With HSE, we obtain for Sr4PbTe5 (I4/m) a calculated E_g of 2.39 eV. Calculations on BaSe3 (P-42_1m, #113) with PBE0 yield a calculated E_g of 2.65 eV. In the lab, BaSe3 (P-421m) shows a band gap of 1.6 eV (powder, optical absorption edge). With evGW0@r²SCAN, we obtain for PbSb2O6 (C2/m, #12) a calculated E_g of 3.11 eV. Experimentally, PbSb2O6 (P-31m) has a band gap of 3.54 eV (powder, UV-vis diffuse reflectance). Calculations on Tl2PdCl3Br (Amm2, #38) (uniaxially strained by +1.6% along [001]) with DSH+SOC yield a calculated E_g of 3.29 eV. Calculations on MgHfN2 (R-3m, #166) with r²SCANh yield a calculated E_g of 2.25 eV. Calculations on NaAl2BiO6 (R3, #146) with HSE yield a calculated E_g of 2.20 eV. With HSE, we obtain for MgSnF6 (P312) a calculated E_g of 7.57 eV. With r²SCAN+rVV10, we obtain for CaAl2S4 (R-3m, #166) a calculated E_g of 2.26 eV. Experiment gives CaAl2S4 (Fddd) a band gap of 4.83 eV (single crystal, 13 K, optical absorption). Calculations on cubic BAs (biaxial ε_∥ = -1%, (110) plane) with DD-r²SCANH yield a calculated E_g of 1.74 eV. Experiment gives unstrained BAs (cubic (zinc blende), F-43m) a band gap of 1.82 eV (single crystal, 300 K, UV-visible absorption). Calculations on Ba2HfOS3 (Immm, #71) with LAK yield a calculated E_g of 2.27 eV. With HSE, we obtain for Ba2SrTe3 (P-3m1, #164) a calculated E_g of 2.33 eV. With MS2, we obtain for YCuOSe (P4/nmm, #129) a calculated E_g of 1.48 eV. Measurements on it find an optical gap of 2.58 eV (polycrystal, bulk). With GW (G0W0 from r²SCAN), we obtain for Ca3Sn2PbSe6 (C2/m) a calculated E_g of 0.22 eV. With GGA-PBEsol, we obtain for Be4ZnS5 (R3m, #160) a calculated E_g of 2.27 eV. With r²SCAN+SOC, we obtain for MnAg3S4 (I-42m, #121) a calculated E_g of 0.00 eV. Calculations on TaHfSi2P2 (P4mm, #99) (in the unit cell of TaNbSi2P2) with GGA-PBEsol yield a calculated E_g of 0.00 eV.